DFT results

Compound & Space group & System & expt. & Method & Remark & Ionization potential [eV] \\
\hline
GaAl2N3 & P3m1 & (11-20) surface, 6.2 Å film & - & DFT-PBEsol & - & 5.78 \\
GaAlNAs & P3m1 & (11-20) surface, 5.3 Å film & - & DFT-PBEsol & - & 5.10 \\
ordered Ge$_{0.5}$Sn$_{0.5}$O$_{2}$(001) surface & P2$_{1}$/c & 5.1 Å film & - & PBE+D3 & - & 7.38 \\
indium(III) arsenide(110) surface & - & 12.9 Å film & ionisation energy 5.42 eV ((110) face) & DFT-PBE & - & 4.77 \\
ordered Hf$_{0.5}$Zr$_{0.5}$O$_{2}$ & - & (001) film, about 8 Å thick ({101} on the underlying tetragonal axes), with S for the outermost O & - & DFT (LDA) & - & 7.08 \\
vacancy-ordered double perovskite rubidium hexachlorotitanate(111) surface & - & 5.9 Å film & - & DFT-PBE & - & 6.77 \\
TaSiC$_{2}$(11$\bar{2}$0) surface & R3m & 6.4 Å film & - & DFT-r2SCAN & - & 4.34 \\
brucite H$_{2}$MgO$_{2}$ & P$\bar{3}$m1 & sheet, 4 layers & - & DFT (LDA) & - & 4.64 \\
chalcopyrite copper aluminium diselenide(110) surface & - & 10.0 Å film & - & DFT (LDA) & - & 5.61 \\
4H-tin(IV) selenide & - & sheet, 2 layers & - & DFT-HSE06 & - & 6.42 \\
AlGa$_{5}$Te$_{3}$Se$_{3}$ & - & sheet & - & DFT-PBE & doubtful & 5.26 \\
tetragonal rutile stannic oxide(001) surface & - & 8.0 Å film & SnO2 (P42/mnm): ionisation energy 8.6 eV & PW91 & - & 6.51 \\